Simulation summary

rev-vdW-DF2 run on Ge2Sb4SeTe7 (space group Cm, #8) (remark: doubtful: it includes the strain energy of another functional's geometry) finished: ΔH_f = -0.14 eV/atom
PBEsol run on hafnium nitride (HfN) (space group P6_3/mmc, #194) finished: ΔH_f = -1.95 eV/atom; vs experiment: HfN (B1, Fm-3m): formation enthalpy = -88.2 kcal/mol (298 K)
PBEsol run on gallium scandium aluminum nitride (GaSc2Al3N6) (space group Amm2, #38), C substitutional on N (C(N)) (site 3 of 6), 4.17% C doping finished: unit cell dimension a = 4.301 angstrom, b = 4.297 angstrom, c-axis lattice parameter = 12.51 angstrom, mean dopant-site bond length (CN = 6) = 2.118 angstrom, volumetric strain based on volume per atom = 0.559 %
PBE+D3(BJ) run on Sr2CuO2I2 (space group I4/mmm, #139), freestanding sheet, 1 layer thick finished: ⟨d_NN⟩ = 2.563 angstrom, thickness between the outermost atoms = 6.822 angstrom, unit cell dimension a = 4.025 angstrom
PBEsol run on titanium tantalum nitride (Ti2TaN3) (space group P-3m1, #164), neutral N vacancy defect (Vac(N)) (site 3 of 3), 48-atom supercell finished: N(E) within ~0.4 eV of E_F = 0.416 states/eV per atom
SevenNet-l3i5+D3(BJ) (machine-learned potential) run on La3YO4I4 (space group I4mm, #107) finished: shear modulus (VRH average) = 18.14 GPa, E_VRH = 45.47 GPa, maximum phonon frequency at Γ (simulation cell) = 522.0 1/cm, alloy formation enthalpy from the P4/nmm parent compounds LaOI and YOI = 9.439 meV/atom, ν_VRH = 0.254
GFN1-xTB (tight binding) run on ZrSSe (space group P-6m2, #187) (remark: doubtful: it relaxed to a cell whose proportions differ from the given one's by over 8%) finished: N(E) within ~0.4 eV of E_F = 0.599 states/eV per atom
PBE run on Hf4C3N (space group P4/mmm), Cl substituting for N, under +1.6% of biaxial strain in the (001) plane, 1 in 4 (remark: doubtful) finished: substitution energy = 3.14 eV
HSE06@PBE run on TeO3 (space group R-3c) finished: theoretical widest band gap in the vicinity of the Fermi level = 2.396 eV, theoretical HOMO-LUMO gap = 2.396 eV; vs experiment: band gap = 3.25 eV (VF3-type rhombohedral (phase I, beta-TeO3), powder)
PBEsol run on Ga4As3P (space group P-43m, #215), neutral As on the Ga site (As(Ga)), 32 atoms per supercell, pure elements as reference finished: defect formation energy = 2.15 eV
GW (G₀W₀@PBEsol) run on gallium aluminum antimonide (GaAlSb2) (space group P-4m2, #115) finished: theoretical band-gap energy = 0.92 eV
WC run on Mo2ReS5Se, freestanding sheet (remark: doubtful) finished: N(E) within ~0.4 eV of E_F = 0.369 states/eV per atom